Calculated properties

Calculations on MgRh$_6$Si$_4$ [P$\bar{6}$m2] with HSE06 hybrid DFT yield a calculated E$_{gap}$ of 0.00 eV.
Calculations on NbCoNiAl [F-43m] (+2% uniaxial strain along [111], other dimensions held) with HSE06 hybrid DFT yield a calculated E$_{gap}$ of 0.00 eV.
Calculations on SrCa3S4 [P4/mmm] with HSE06 hybrid DFT yield a calculated E$_{gap}$ of 3.41 eV.
Calculations on Ga$_2$AlInAs$_3$Sb [Cm] (+2% equibiaxial strain in (100)) with r2SCAN meta-GGA yield a calculated E$_{gap}$ of 0.38 eV.
Calculations on AlSiTe$_3$ [C2/m] with GW (G0W0 from r²SCAN) yield a calculated E$_{gap}$ of 1.88 eV.
Calculations on Sc$_3$In$_2$YN$_6$ [P$\bar{3}$m1] with r2SCAN meta-GGA yield a calculated E$_{gap}$ of 1.18 eV.
With r2SCAN meta-GGA, we obtain for SrInAlTe$_4$ [P4/nbm] a calculated E$_{gap}$ of 1.15 eV.
With r²SCAN+D3(BJ), we obtain for Ti2SSeTe2 [P3m1] a calculated E$_{gap}$ of 0.00 eV.
Calculations on Ba2RuInO6 [Fm-3m] (+0.5% biaxial strain in the (111) plane) with B1WC (remark: not the ground state) yield a calculated E$_{gap}$ of 2.07 eV.
With HSE06 hybrid DFT, we obtain for TiTaNb$_2$C$_2$ [P3m1] a calculated E$_{gap}$ of 0.00 eV.
Calculations on ordered InSe$_{0.75}$S$_{0.25}$ [R3m] (at p = 1.5 GPa) with rVV10 yield a calculated E$_{gap}$ of 0.16 eV.
With HSE06+D3(BJ), we obtain for 1T-SnSe$_2$ (uniaxially strained by +2% along [0001]) a calculated E$_{gap}$ of 1.32 eV. Experimentally, unstrained SnSe2 (P-3m1) has a band gap of 1.0 eV.
Calculations on SnPbGe3Si3 [Pm] (-1% biaxial strain in the (001) plane) with PBEsol+SOC yield a calculated E$_{gap}$ of 0.00 eV.
Calculations on ordered SrS$_{0.2}$Se$_{0.8}$ [I4/mmm] with GGA-PBEsol yield a calculated E$_{gap}$ of 2.05 eV.
Calculations on Hf2Ge [I4/mcm] (+0.5% uniaxial strain along [110]) with HSE06 hybrid DFT yield a calculated E$_{gap}$ of 0.00 eV. Experiment gives unstrained Hf2Ge (I4/mcm) a band gap of 0 eV (metallic, no gap).
With GW (G0W0 from HSE06), we obtain for 1T-HfS$_2$ a calculated E$_{gap}$ of 2.18 eV. In the lab, it shows a band gap of 1.96 eV (indirect).
Calculations on Zr$_2$TiSSe$_5$ [Cm] with r2SCAN meta-GGA yield a calculated E$_{gap}$ of 0.34 eV.
With DFT-LDA, we obtain for ordered AlP$_{0.5}$As$_{0.5}$ [P2$_1$/m] (with the lattice vectors of Ga$_2$PAs) a calculated E$_{gap}$ of 0.28 eV.
Calculations on InAl$_2$BN$_4$ [P$\bar{4}$2m] (+1% equibiaxial strain in (001)) with HSE03 yield a calculated E$_{gap}$ of 2.97 eV.
With r2SCAN meta-GGA, we obtain for BaCoCu$_2$O$_4$ [P4/mmm] (remark: doubtful: the run may have ended in a false, metastable or unconverged electronic or spin state) a calculated E$_{gap}$ of 0.00 eV.
Calculations on Zr$_2$AlC [R$\bar{3}$m] (with the lattice vectors of Zr$_2$GaC) with r2SCAN meta-GGA yield a calculated E$_{gap}$ of 0.00 eV.
Calculations on Sc$_3$GaO [Pm$\bar{3}$m] with r²SCAN+rVV10 yield a calculated E$_{gap}$ of 0.00 eV.
With GGA-PBEsol, we obtain for VBiO5 [C2/c] (+1.5% biaxial strain in the (001) plane) a calculated E$_{gap}$ of 0.91 eV.
Calculations on ScCuOS [P4/nmm] (at 5 GPa) with HSE06 hybrid DFT yield a calculated E$_{gap}$ of 2.86 eV.